rev-vdW-DF2 gives a nanosheet of SnGeSSe (space group Pmc2_1) (1 ML) a calculated lowest direct bandgap of 1.520 eV.
HSE06@PBE predicts that a nanosheet of WSSe (space group P-3m1) (N = 3 layers) has a calculated lowest direct bandgap of 2.254 eV. As measured, WSSe (alloy, P63/mmc) has an optical gap of 1.77 eV (1 layer, micro-photoluminescence peak).
HSE06@PBE gives GaAlO3 (11-20) (space group R3c) (4.9 Å thick layer) a calculated lowest direct bandgap of 3.525 eV. As measured, GaAlO3 (alloy, R-3c) has a band gap of 6.45 eV (film, XPS energy-loss onset).
PBE+D3 gives ZnSn2O5 (space group Cmcm) a calculated lowest direct bandgap of 0.956 eV.
r2SCAN predicts that orthorhombic lead(II) fluoride has a calculated lowest direct bandgap of 5.001 eV. When PbF2 (cubic, Fm-3m) is measured, the band gap is 5.0 eV.
PBE+D3 predicts that berndtite (tin(IV) sulfide) (space group P-3m1) has a calculated lowest direct bandgap of 1.286 eV. When it is measured, the smallest direct gap is 2.88 eV (CdI2 type, single crystal, forbidden direct transitions, optical absorption).
PBE gives alpha-cristobalite silicon dioxide (001) (space group P4_12_12) (7.0 Å thick layer) a calculated lowest direct bandgap of 3.865 eV. When bulk SiO2 (P42/mnm) is measured, the optical gap is 8.75 eV (single crystal, 290 K, optical absorption threshold).
HSE06+D3(BJ) predicts that Al2NP (11-20) (space group R3m) (5.2 Å thick layer) has a calculated lowest direct bandgap of 1.652 eV.
PBE predicts that ScAlO3 (scandium aluminate) (space group R3c) has a calculated lowest direct bandgap of 4.783 eV.
LDA gives ordered Hf0.5Zr0.5S2 (space group P2/m) a calculated lowest direct bandgap of 0.762 eV.
PBE gives GaAl4P3As2 (100) (space group Imm2) (7.9 Å thick layer) a calculated lowest direct bandgap of 1.372 eV.
r2SCAN+rVV10 gives Hf2TiSe6 (space group C2/m) a calculated lowest direct bandgap of 0.237 eV.
HSE06 gives In4GaAs2Sb3 (space group Cm) a calculated lowest direct bandgap of 0.169 eV.
HSE06 gives Cs2PtH3F3 (110) (space group Fmm2) (6.2 Å thick layer) a calculated lowest direct bandgap of 4.079 eV.
PBE0@PBE gives the (010) surface of Ga2AlNP2 (space group Cm) (7.3 Å film) a calculated lowest direct bandgap of 3.297 eV.
PW91 gives Al3As2Sb (010) (space group Imm2) (18.8 Å thick layer) a calculated lowest direct bandgap of 1.136 eV.
PBEsol gives ordered Sn0.25Ge0.75 (11-20) (space group R3m) (H-capped slab of thickness 8.3 Å) a calculated lowest direct bandgap of 0.943 eV.
HSE06@PBE gives a sheet of Ga3Te2Se (space group C2/m) (2 layers) a calculated lowest direct bandgap of 1.902 eV. In experiments on Ga3Te2Se (alloy, C2/m), the band gap is 1.78 eV (nanostructure, room-temperature photoluminescence).
HSEsol gives BeO (beryllia) (space group P4_2/mnm) a calculated lowest direct bandgap of 9.000 eV. Experiment gives BeO (bromellite, P63mc) a band gap of 10.2 eV.
HSE06@PBE predicts that wurtzite indium(III) phosphide (11-20) (6.3 Å thick layer) has a calculated lowest direct bandgap of 2.115 eV. Measurements on InP (P63mc) find a band gap of 1.42 eV (nanostructure, 300 K, photoluminescence).
HSE03 predicts that a nanosheet of As2Se3 (arsenic selenide) (space group C2/m) (N = 2 layers) has a calculated lowest direct bandgap of 1.117 eV. When bulk As2Se3 (phase not stated) is measured, the smallest direct gap is 2.0 eV (single crystal, 300 K, optical absorption).
PBE predicts that B1 magnesia (110) (4.5 Å thick layer) has a calculated lowest direct bandgap of 1.342 eV. As measured, bulk MgO (rock-salt, Fm-3m) has a band gap of 7.8 eV (approximate).
HSE06@PBE predicts that the (010) surface of AuAlS3 (space group Cc) (22.5 Å film) (remark: doubtful: the step to a band edge, which was taken from another method's bands, may not hold here) has a calculated lowest direct bandgap of 1.056 eV.
LDA predicts that ScNbCo2Sb2 (11-20) (space group R3m) (8.3 Å thick layer) (remark: doubtful: the gap is so narrow that the bands may be crossed or inverted) has a calculated lowest direct bandgap of 0.103 eV.
LDA gives GaAl2P3 (space group Imm2) a calculated lowest direct bandgap of 1.757 eV.
HSE06@PBE gives the (10-10) surface of wurtzite AlP (space group P63mc) (16.7 Å film) a calculated lowest direct bandgap of 2.694 eV. In experiments on bulk AlP (zincblende, F-43m), the smallest direct gap is 3.63 eV (4 K, optical).
PBEsol predicts that a (010)-oriented film of ordered Hf0.5Zr0.5O2 (ca. 10 Å thick, in the ordered crystal's own setting, outermost O sites occupied by S) has a calculated lowest direct bandgap of 2.396 eV.
HSE06 gives Hg2MgSeTe2 (space group I-4m2) a calculated lowest direct bandgap of 0.756 eV.
HSE06@PBE predicts that phenacite-type germanium(IV) nitride (0001) (7.8 Å thick layer) has a calculated lowest direct bandgap of 1.768 eV.
HSE06@PBE predicts that CdAs2O6 (cadmium metaarsenate) (space group P-31m) has a calculated lowest direct bandgap of 4.125 eV.
PBE gives the (110) surface of Li2O (space group Fm-3m) (4.9 Å film) a calculated lowest direct bandgap of 3.160 eV.
PBE0@PBE gives Mg5ZnO6 (space group C2/m) a calculated lowest direct bandgap of 6.484 eV.